Computed values

Q: What does r2SCAN give for MgCd2HgTe4 (P3m1)?
A: The cell length a is 4.624 Å and the c is 15.11 Å.

Q: What does r2SCAN give for Pt (I4/mmm)?
A: The cell length a is 3.378 Å and the c is 2.712 Å.

Task: estimate the rev-vdW-DF2 result for P incorporated on the Se sublattice in In2SeS (P-6m2) (25% P).
Answer: cell length a 3.977 Å, c 16.37 Å, mean dopant-site bond length (CN = 3) 2.529 Å and volume change per atom -1.236 %

Task: estimate the r2SCAN result for Mn incorporated on the Nb sublattice in Nb2CuC MAX phase (1 in 16).
Answer: cell length a 3.119 Å, c 12.99 Å, mean dopant-site bond length (CN = 3) 1.960 Å and volume change per atom -2.011 %

Task: estimate the r2SCAN result for Ni2AuSn (I4/mmm).
Answer: cell length a 5.801 Å, c 6.867 Å, calculated density 12.45 g/cm3, nearest-neighbor distance averaged over all atoms 2.676 Å and minimum distance between any two atoms 2.676 Å

Q: What does r2SCAN+D3(BJ) give for Pb substituting for Sn in WSnS2Se2 (P-6m2) (1 in 4)?
A: The cell length a is 3.347 Å, the c is 13.32 Å, the mean dopant-site bond length (CN = 6) is 2.859 Å and the volume change per atom is -0.067 %.

Task: estimate the r2SCAN result for Pb4SnS4Se (C2/m).
Answer: cell length a 7.328 Å, cell length b 4.231 Å and c 17.44 Å

Task: estimate the r2SCAN+D3(BJ) result for Sn substituting for Si in SiTe (Cmc21) (1 in 24).
Answer: cell length a 3.854 Å, cell length b 14.73 Å, c 4.087 Å, mean dopant-site bond length (CN = 4) 2.672 Å and volume change per atom 1.337 %

Task: estimate the r2SCAN result for YNi4GaAl2 (R-3m).
Answer: cell length a 4.023 Å and c 24.50 Å

Task: estimate the r2SCAN result for Cl substituting for O (site 1 of 3) in SrNb2O6 (C2/m) (1 in 18).
Answer: cell length a 10.16 Å, cell length b 3.892 Å, c 7.823 Å, ⟨d_NN⟩ at the dopant site 2.467 Å and volume change per atom 4.601 %

Q: What does r2SCAN give for S substituting for N in YTaN2 (R-3m) (1 in 14)?
A: The cell length a is 3.278 Å, the c is 16.27 Å, the mean dopant-site bond length (CN = 6) is 2.534 Å and the volume change per atom is 3.795 %.

Q: What does PBEsol give for Rh substituting for Nb in L12 NbRu3 (Pm-3m) (1 in 8)?
A: The cell length a is 3.843 Å, the mean dopant-site bond length (CN = 12) is 2.670 Å and the volume change per atom is -0.676 %.

Q: What does HSE06 give for Na3AlAs2 (Ibam)?
A: The cell length a is 6.946 Å, the cell length b is 13.59 Å and the c is 6.186 Å.
When it is measured, a = 13.604, b = 6.895, c = 6.227 Å (on the paper's own axes).

Q: What does r2SCAN give for Zn incorporated on the Al sublattice (site 2 of 3) in Ga2Al3PAs4 (R3m) (1 in 21)?
A: The cell length a is 3.980 Å, the c is 48.79 Å, the mean dopant-site bond length (CN = 4) is 2.442 Å and the volume change per atom is -0.085 %.

Q: What does r2SCAN give for Ir incorporated on the Ru sublattice in Ti4RuAlN2 (P-6m2) (1 in 4)?
A: The cell length a is 2.955 Å, the c is 13.34 Å, the mean dopant-site bond length (CN = 12) is 2.815 Å and the volume change per atom is 0.111 %.

Q: What does PBEsol give for Bi incorporated on the Ge sublattice (site 4 of 8) in Ge8SSe6Te (P1) (1 in 24)?
A: The cell length a is 3.977 Å, the cell length b is 7.015 Å, the c is 13.55 Å, the mean dopant-site bond length (CN = 6) is 2.973 Å and the volume change per atom is 1.353 %.